Simulation summary

According to r2SCAN, TaAsO5 [P4/nmm, no. 129] (-2.4% uniaxial strain along [110]) (remark: without LO-TO splitting) has a highest optical phonon frequency at Γ of 1031 cm^-1. According to PET-MAD-S 1.6 (machine-learned potential), In2GaAsPSb [Cm, no. 8] (+2.25% shear strain between [100] and [010]) (remark: without LO-TO splitting) has a highest optical phonon frequency at Γ of 334 cm^-1. At the PBEsol level, WCl3 [R-3c] (remark: doubtful: a missing or small moment may come from starting with too little spin, or none; without LO-TO splitting) shows a highest optical phonon frequency at Γ of 385 cm^-1. At the HSE06 level, Mg3BN3 (magnesium boronitride) [P4/mmm, no. 123] (remark: without LO-TO splitting) shows a highest optical phonon frequency at Γ of 1796 cm^-1. According to rVV10, 2H-NbSe2 [P63/mmc] (remark: without LO-TO splitting) has a highest optical phonon frequency at Γ of 281 cm^-1. At the r2SCAN level, Mn2CdSi [P4/mmm, no. 123] (remark: doubtful; without LO-TO splitting) shows a highest optical phonon frequency at Γ of 324 cm^-1. According to r2SCAN+D3(BJ), HgTlF6 [P-1, no. 2] (remark: without LO-TO splitting) has a highest optical phonon frequency at Γ of 505 cm^-1. According to PBEsol, MgGa2HfO6 [R3, no. 146] (-2.4% uniaxial strain along [11-20]) (remark: without LO-TO splitting) has a highest optical phonon frequency at Γ of 680 cm^-1. At the PBEsol level, WNi3Zn2 [P4/mmm, no. 123] (remark: without LO-TO splitting) shows a highest optical phonon frequency at Γ of 263 cm^-1. At the r2SCAN level, wurtzite indium monophosphide [P63mc, no. 186] (+1.5% uniaxial strain along [1-100], other dimensions held) (remark: without LO-TO splitting) shows a highest optical phonon frequency at Γ of 327 cm^-1. Experimentally, unstrained InP (zinc blende, F-43m) has a highest zone-centre phonon of 302 cm⁻¹ (confocal micro-Raman). At the PBEsol level, RbYF4 [P4/mmm, no. 123] (remark: without LO-TO splitting) shows a highest optical phonon frequency at Γ of 410 cm^-1. According to r2SCAN, Cd2SnPbPAs3 [P1] (remark: without LO-TO splitting) has a highest optical phonon frequency at Γ of 309 cm^-1. At the MACE-MPA-0 (machine-learned potential) level, YAl2 [P6/mmm] (-2% biaxial strain in the (0001) plane) (remark: without LO-TO splitting) shows a highest optical phonon frequency at Γ of 381 cm^-1. At the r2SCAN level, ordered Cd0.8Zn0.2Se0.2Te0.8 [I-4m2, no. 119] (-1.5% biaxial strain in the (001) plane) (remark: without LO-TO splitting) shows a highest optical phonon frequency at Γ of 187 cm^-1. According to PET-OMAD-S (machine-learned potential), CdAs2 [I4122] (+0.8% uniaxial strain along [001]) (remark: without LO-TO splitting) has a highest optical phonon frequency at Γ of 246 cm^-1. According to LDA, Cs3SeO4H [P-43m, no. 215] (remark: without LO-TO splitting) has a highest optical phonon frequency at Γ of 828 cm^-1.